Computed values

DFT (PBEsol) run on InO4ScZn (space group R3m), +0.75% (11-20) biaxial strain finished: cell volume per atom = 12.7 Å^3/atom
PET-OMat-S (machine-learned potential) run on ordered Sc0.75Al0.25N (space group Cmmm) finished: cell volume per atom = 10.8 Å^3/atom
PET-MAD-S 1.6 (machine-learned potential) run on CaY (space group Pm-3m) finished: cell volume per atom = 36.5 Å^3/atom
PBE+D3 run on AlFPbS2 (space group P4/mmm) finished: cell volume per atom = 17.8 Å^3/atom
MACE-MPA-0 (machine-learned potential) run on BC2O (space group P2221) (remark: doubtful: it relaxed to a cell whose proportions differ from the given one's by over 8%) finished: cell volume per atom = 7.6 Å^3/atom
DFT (PBEsol) run on Co3NiV8 (space group Pm-3m) finished: cell volume per atom = 13.8 Å^3/atom
SevenNet-l3i5+D3(BJ) (machine-learned potential) run on cubic perovskite F3KMg, +1% (110) biaxial strain finished: cell volume per atom = 13.1 Å^3/atom; vs experiment: unstrained F3KMg (Pm-3m): volume 12.70 Å³/atom (diffraction)
MACE-MPA-0 (machine-learned potential) run on ordered W0.8Mo0.2C (space group Cm) finished: cell volume per atom = 10.2 Å^3/atom
r2SCAN meta-GGA run on ordered Cd0.5Zn0.5Te (space group P-4m2) finished: cell volume per atom = 31.8 Å^3/atom
MACE-MPA-0 (machine-learned potential) run on BiO6Pb2Sc (space group P4/mmm) finished: cell volume per atom = 14.9 Å^3/atom
SevenNet-l3i5 (machine-learned potential) run on CdN2Sn (space group P3m1) finished: cell volume per atom = 16.4 Å^3/atom
SevenNet-0 (machine-learned potential) run on Ca3GeN (space group Pm-3m) finished: cell volume per atom = 22.6 Å^3/atom; vs experiment: volume 21.53 Å³/atom (diffraction)
DFT (PBE) run on Ir (space group P63/mmc) finished: cell volume per atom = 14.5 Å^3/atom; vs experiment: Ir (Fm-3m): volume 14.15 Å³/atom (diffraction)
PET-MAD-S 1.6 (machine-learned potential) run on K5LiSe3 (space group P-62m), pressure: 2 GPa finished: cell volume per atom = 30.7 Å^3/atom
PBE+SOC run on NaCuTe (space group P4/nmm) finished: cell volume per atom = 23.1 Å^3/atom; vs experiment: volume 22.73 Å³/atom (diffraction)
SevenNet-l3i5 (machine-learned potential) run on Al3O6Y (space group C2/m) finished: cell volume per atom = 11.7 Å^3/atom
PET-MAD-S 1.6 (machine-learned potential) run on FH2Sc (space group P4/mmm) finished: cell volume per atom = 15.3 Å^3/atom
Stillinger-Weber (force field) run on ordered Hg0.5Zn0.5S0.5Se0.5 (space group P3m1) finished: cell volume per atom = 23.9 Å^3/atom
PET-OMat-S (machine-learned potential) run on CrO4VZn (space group Imma) finished: cell volume per atom = 11.1 Å^3/atom
CHGNet 0.3.0 (machine-learned potential) run on fluorite-type CoSi2, pressure: 4 GPa finished: cell volume per atom = 12.5 Å^3/atom; vs experiment: CoSi2 (Fm-3m) at ambient pressure: volume 12.87 Å³/atom (diffraction)
DFT-LDA run on InBP2 (space group P-6m2) finished: cell volume per atom = 21.8 Å^3/atom
PBE+D3(BJ) run on MoNbSe8W2 (space group Pmm2), -2.25% (010) biaxial strain finished: cell volume per atom = 19.4 Å^3/atom
DFT (PBEsol) run on Fe9PtPd2 (space group P4/mmm), -0.5% biaxial strain in the (001) plane finished: cell volume per atom = 12.5 Å^3/atom
GFN1-xTB (tight binding) run on CNTi2 (space group Pmm2), uniaxial [010] strain of +0.8% finished: cell volume per atom = 10.3 Å^3/atom